## trigonal AlIn2PSb2 [#156]
MACE-MPA-0 (machine-learned potential) results
atomic volume: 30.4 Å³ per atom

## trigonal HgCd2STe2 [#156]
DFT-PBE results
atomic volume: 33.4 Å³ per atom

## NiPd3Ge4 [Pm], +1.2% biaxial strain in the (001) plane
MACE-MPA-0 (machine-learned potential) results
atomic volume: 16.0 Å³ per atom

## 3R-MoS2, [11-20] axis strained uniaxially by +1.2%
PBE+D3(BJ) results
atomic volume: 17.3 Å³ per atom
experiment: unstrained MoS2 (R3m): volume = 17.73 Å³/atom (diffraction)

## rhombohedral SnAl2BaO6 [#155]
PET-OMat-S (machine-learned potential) results
atomic volume: 11.5 Å³ per atom

## PtNiGe2 [Pmc21], +1.2% biaxial strain in the (001) plane
MACE-MPA-0 (machine-learned potential) results
atomic volume: 15.5 Å³ per atom

## ZrNb5 [P2/m]
PET-OMat-S (machine-learned potential) results
atomic volume: 19.0 Å³ per atom

## rutile VO2 [P42/mnm]
DFT-PBEsol results
atomic volume: 9.6 Å³ per atom
experiment: volume = 9.77 Å³/atom (diffraction)

## AlB3As4 [P-6m2]
PET-OMat-S+D3(BJ) (machine-learned potential) results
atomic volume: 20.6 Å³ per atom

## trigonal SnMgN2 [#156]
PBE+D3(BJ) results
atomic volume: 14.5 Å³ per atom

## orthorhombic Pd2CoTi3Ge3 [#38], [100] axis strained uniaxially by -0.5%
MACE-MPA-0 (machine-learned potential) results
atomic volume: 15.1 Å³ per atom

## normal spinel Ga2MgO4, (001) plane strained biaxially by +3%
GFN1-xTB (tight binding) results
atomic volume: 11.2 Å³ per atom

## orthorhombic ordered Sr0.5Ca0.5TiO3 [#38]
MACE-MPA-0 (machine-learned potential) results
atomic volume: 12.2 Å³ per atom

## CuTaS3 [Pnma], -1.2% biaxial strain in the (001) plane
PET-OMat-S+D3(BJ) (machine-learned potential) results
atomic volume: 18.7 Å³ per atom
experiment: unstrained CuTaS3 (Pnma): volume = 19.80 Å³/atom (diffraction)

## rhombohedral ordered Ta0.4Nb0.6N [#166], under an applied pressure of 10 GPa
PET-MAD-S 1.6 (machine-learned potential) results
atomic volume: 10.4 Å³ per atom

## TiVGe2Si2 [F222]
PET-OMAD-S (machine-learned potential) results
atomic volume: 14.0 Å³ per atom

## SiIn [P63mc]
PET-MAD-S 1.6 (machine-learned potential) results
atomic volume: 26.8 Å³ per atom

## orthorhombic CuLuSrS3 [#63]
DFT-PBEsol results
atomic volume: 20.3 Å³ per atom
experiment: volume = 21.15 Å³/atom (298 K, diffraction)

## rhombohedral ordered LiBr0.5I0.5 [#160]
DFT-PBE results
atomic volume: 29.4 Å³ per atom

## monoclinic ordered Sn0.5Si1.5GeC [#8], [001] axis strained uniaxially by +1%
DFT-PBEsol results
atomic volume: 16.7 Å³ per atom

## tetragonal ZnSnS2 [#99]
vdW-DF-cx results
atomic volume: 21.8 Å³ per atom

## orthorhombic NbTa2Si6 [#21]
DFT-PBE results
atomic volume: 14.7 Å³ per atom

## tetragonal ZrNbPb2O6 [#123], (001) plane strained biaxially by +1%
CHGNet 0.3.0 (machine-learned potential) results
atomic volume: 14.6 Å³ per atom

## Mg2STe [R3m]
PET-OMat-S (machine-learned potential) results
atomic volume: 28.4 Å³ per atom